| Compound | Space group | Case | measured | Theory | Result |
|---|---|---|---|---|---|
| CuReN2 (copper rhenium nitride) | P6_3/mmc, #194 | (10-12) surface plane | - | r²SCAN | work function 5.19 eV |
| PdSiSe3 | C2/m, #12 | - | - | r2SCAN+rVV10 | V/N 23.9 Å³/atom |
| wurtzite mercury selenide | P6_3mc, #186 | - | HgSe (F-43m): volume = 28.07 Å³/atom (diffraction) | r²SCAN | V/N 29.6 Å³/atom |
| LaYO3 (lanthanum yttrium oxide) | Cm, #8 | - | - | r²SCAN | V/N 15.4 Å³/atom |